Mg₆Hg₅ [Ibam]
functional: r2SCAN
theoretical band gap Eg: 0.00 eV

WOCl4 [P4]
functional: HSE06
theoretical band gap Eg: 2.79 eV

LiCuSe [P4/nmm]
functional: HSE06
theoretical band gap Eg: 1.76 eV

Ir3Si [I4/mcm]
functional: r2SCAN
theoretical band gap Eg: 0.00 eV

N-Nb₂O₅
functional: HSE06
theoretical band gap Eg: 3.05 eV
expt.: Nb2O5 (orthorhombic, Pbam): band gap = 3.5 eV

WI₄F₂ [C2/m]
functional: HSE06
theoretical band gap Eg: 0.31 eV

Nb₂NClF₆ [Pma2]
functional: DD-r²SCANH with spin-orbit coupling
theoretical band gap Eg: 3.80 eV

Tl2Mo2O7 [P-1]
functional: G0W0 with spin-orbit coupling
theoretical band gap Eg: 4.26 eV

RbLuHgSe₃ [Cmcm]
functional: HSE06
theoretical band gap Eg: 2.23 eV

Tl₂MgF₄ [I4/mmm]
functional: HSE06
theoretical band gap Eg: 4.70 eV

NiSi₃P₄ [P4̄3m]
functional: an optimally tuned hybrid
theoretical band gap Eg: 0.76 eV

KTiIO₆ [P312]
functional: HSE06
theoretical band gap Eg: 3.79 eV

palmierite-type Sr₃(PO₄)₂
functional: HSE06
theoretical band gap Eg: 7.44 eV

KCu₂NbS₄ [Ama2]
functional: HSE06
theoretical band gap Eg: 2.68 eV

NaAsSe2 [Cc]
functional: HSE06
theoretical band gap Eg: 1.85 eV
expt.: NaAsSe2 (Pc): band gap = 1.75 eV (powder, optical absorption edge)

Co2Ni2Be3Ge [R-3m]
functional: r2SCAN
theoretical band gap Eg: 0.00 eV

BiI₂Br [Pnma]
functional: HSE06
theoretical band gap Eg: 2.46 eV

ordered GeTe₀.₇₅Se₀.₂₅ [R3m]
functional: r²SCAN+rVV10
theoretical band gap Eg: 0.33 eV

Sr5(PO4)3F [P63/m]
functional: HSE06
theoretical band gap Eg: 7.13 eV

Na₂Ra [Fd3̄m]
functional: r2SCAN
theoretical band gap Eg: 0.00 eV

AcCoN₃ [C2/m]
functional: r2SCAN
theoretical band gap Eg: 0.70 eV

RaCd₂As₂ [I4/mmm], start: HSE06
functional: GW (G0W0 from HSE06)
theoretical band gap Eg: 0.78 eV

InGaS₃ [R3m]
functional: HSE06
theoretical band gap Eg: 2.02 eV
expt.: InGaS3 (P61): band gap = 2.73 eV (imaging spectroscopic ellipsometry)

RbGaBr₄ [Pnma]
functional: HSE06
theoretical band gap Eg: 4.66 eV

alpha-Zn₃V₂O₈
functional: r2SCAN
theoretical band gap Eg: 3.06 eV
expt.: band gap = 2.96 eV (powder, UV-vis absorption edge with integrating sphere)

α-PbF2 [Pnma]
functional: HSE06
theoretical band gap Eg: 5.67 eV
expt.: PbF2 (CaF2 type, Fm-3m): band gap = 5.0 eV (approximate)

TeO3 [R-3c]
functional: HSE06
theoretical band gap Eg: 3.01 eV
expt.: band gap = 3.25 eV (VF3-type rhombohedral (phase I, beta-TeO3), powder)

BiMg₂GaTe₂ [P6₃/mmc]
functional: HSE06
theoretical band gap Eg: 0.00 eV

Tl₄CdBr₆ [Im3̄m]
functional: G0W0 with spin-orbit coupling
theoretical band gap Eg: 4.11 eV

Th₃Be₂Si₃H [P6̄2m]
functional: r2SCAN
theoretical band gap Eg: 0.00 eV

Sc2OCl2 [R-3m]
functional: r²SCAN+rVV10
theoretical band gap Eg: 0.00 eV

LiCdVO4 [Cmcm]
functional: r2SCAN
theoretical band gap Eg: 3.31 eV